DFT results

| Compound | Theory | Heat of formation [eV per atom] | observed |
|---|---|---|---|
| beta-brass (CuZn) | r²SCAN+rVV10 | -0.11 | formation enthalpy -23.9 kJ/mol |